[WC] rhombohedral SnLa2SrO6 in R-3, rhombohedral, -4.5% uniaxial strain along [11-20], other dimensions held: energy relative to the unstrained cell = 21.65 meV/atom, uniaxial stress, positive in tension = -10.02 GPa
[r2SCAN50] hexagonal Ca3BAsO3 in P63/mmc, hexagonal: theoretical band gap = 5.21 eV
[LAK] BC8 Si, +1.8% shear strain between [001] and [110]: theoretical band gap = 0.00 eV [observed: unstrained Si (Ia-3): band gap 0.03 eV (far-infrared transmission)]
[PBEsol] rhombohedral AgFeCa2O6 in R-3, rhombohedral: density = 5.018 g/cm³, mean distance to the nearest neighbour = 1.964 Å, lattice constant a = 5.521 Å, lattice constant c = 12.78 Å, mean distance from the Ca site to its 9 nearest neighbours = 2.565 Å
[rev-vdW-DF2] trigonal GeGaAsTe in P3m1, trigonal: elastic constant C44 = 22.16 GPa, Poisson's ratio (Hill average) = 0.238
[PET-MAD-S 1.6 (machine-learned potential)] monoclinic NbInO4 in P2/c, monoclinic, +1.5% shear strain between [100] and [010]: energy relative to the unstrained cell = 0.404 meV/atom, shear stress = 0.760 GPa
[r2SCAN] trigonal PbSi2Ge3 in P3m1, trigonal: density = 5.468 g/cm³, mean distance to the nearest neighbour = 2.454 Å, lattice constant a = 4.058 Å, lattice constant c = 20.50 Å, mean distance from the Pb site to its 4 nearest neighbours = 2.655 Å
[SOGGA11] orthorhombic Pb3Mo2Sb in Fmm2, orthorhombic: energy of formation = 0.19 eV per atom
[WC] Au in Fm-3m: density of states within about 0.2 eV of the Fermi level = 0.284 states/eV per atom, mean Fermi velocity = 13.36 10⁵ m/s
[r2SCAN] LiScC in F-43m, -1% uniaxial strain along [111]: volume = 12.5 Å³ per atom
[MACE-MPA-0 (machine-learned potential)] trigonal InAg2PdCo in P3m1, trigonal, +2.4% biaxial strain in the (0001) plane, other dimensions held (remark: without LO-TO splitting): top optical phonon = 170 cm⁻¹
[MS2] orthorhombic Zn3BeSeTe3 in Amm2, orthorhombic (remark: doubtful: it includes the strain energy of another functional's geometry): energy of formation = -0.47 eV per atom
[r2SCAN+D3(BJ)] monoclinic BiCaSbF8 in Cm, monoclinic: mean distance from the Ca site to its 6 nearest neighbours = 2.283 Å
[r2SCAN] trigonal Cd7CaO8 in P3m1, trigonal: mean electron mass = 0.15 electron masses
[PBEsol] Sn3Ge2Si in P3m1: elastic constant C33 = 111.0 GPa, elastic constant C44 = 29.98 GPa, Poisson's ratio (Hill average) = 0.249, Vickers hardness (empirical estimate) = 5.048 GPa, longitudinal speed of sound in a polycrystal = 4.375 km/s, transverse speed of sound in a polycrystal = 2.529 km/s
[LAK] Y6LuScO2 in Fm-3m: density of states within about 0.4 eV of the Fermi level = 1.219 states/eV per atom
[PBEsol] tetragonal Ti3VC2N2 in P4/mmm, tetragonal: elastic constant C33 = 597.7 GPa, elastic constant C44 = 189.8 GPa, Poisson's ratio (Hill average) = 0.211, longitudinal speed of sound in a polycrystal = 10.29 km/s, transverse speed of sound in a polycrystal = 6.221 km/s, elastic Debye temperature = 973.8 K
[PET-OMAD-S (machine-learned potential)] tetragonal Al3Ru2Ca in P4/mmm, tetragonal: shear modulus (Hill average) = 71.35 GPa, Young's modulus (Hill average) = 175.1 GPa, elastic constant C11 = 212.8 GPa, elastic constant C12 = 80.47 GPa, elastic constant C13 = 64.48 GPa, elastic constant C33 = 141.7 GPa
[PBEsol] cubic ZnCuLaMg in F-43m, cubic, on the lattice of MgScCuZn: density of states within about 0.2 eV of the Fermi level = 0.334 states/eV per atom, mean Fermi velocity = 5.052 10⁵ m/s, Drude plasma energy (mean over directions) = 3.819 eV, resistivity times mean free path, ρλ (mean over directions) = 19.47 10⁻¹⁶ Ω m²
[SevenNet-0 (machine-learned potential)] Ga5Al2As4Sb3 in R3m: shear modulus (Hill average) = 19.58 GPa, Young's modulus (Hill average) = 51.77 GPa, elastic constant C11 = 77.20 GPa, elastic constant C12 = 35.58 GPa, elastic constant C13 = 31.92 GPa, elastic constant C33 = 83.43 GPa
[MACE-MPA-0 (machine-learned potential)] orthorhombic AgK3Rb2O2Te in Pmm2, orthorhombic: energy of formation = -1.06 eV per atom
[SevenNet-l3i5 (machine-learned potential)] hexagonal SnNi3La2 in P-6m2, hexagonal (remark: without LO-TO splitting): top optical phonon = 243 cm⁻¹
[r2SCAN] rhombohedral SnMn3Nb2 in R-3m, rhombohedral: volume = 15.7 Å³ per atom
[HSEsol] tetragonal Al2AgLiSe4 in I-4, tetragonal: volume = 23.3 Å³ per atom
[HSE06] rhombohedral Ga2InB2As5 in R3m, rhombohedral, at 3 GPa: volume = 19.4 Å³ per atom
[PBEsol] monoclinic SnLi2GeSe3S in Cm, monoclinic, -1.6% biaxial strain in the (100) plane: lowest optical phonon at the zone centre (negative if imaginary) = 53.85 cm⁻¹, mean electronic relative permittivity = 9.309, long-wavelength refractive index (mean over directions) = 3.051
[MACE-MPA-0 (machine-learned potential)] monoclinic IrRb4O4 in C2/m, monoclinic, on the lattice of Cs4IrO4 (remark: without LO-TO splitting): top optical phonon = 604 cm⁻¹
[PET-OMat-S (machine-learned potential)] C11b AlCr2, +2% uniaxial strain along [100], other dimensions held (remark: without LO-TO splitting): top optical phonon = 362 cm⁻¹
[PBEsol] orthorhombic SnAlLa2 in Amm2, orthorhombic: energy of formation = -0.61 eV per atom
[HSE06] tetragonal AuCoSr2P in P4/mmm, tetragonal: theoretical band gap = 0.00 eV
[r2SCAN] tetragonal Cd2MgS2Se in I-4m2, tetragonal, +0.8% biaxial strain in the (001) plane: lowest optical phonon at the zone centre (negative if imaginary) = 46.81 cm⁻¹, mean lattice thermal conductivity at 300 K = 7.137 W/(m K), lattice thermal conductivity across the c axis at 300 K = 8.014 W/(m K), mean lattice thermal conductivity at 300 K with a single isotope of each element = 7.316 W/(m K)
[LDA] tetragonal GaInIr2 in P4/mmm, tetragonal: lowest optical phonon at the zone centre (negative if imaginary) = 64.28 cm⁻¹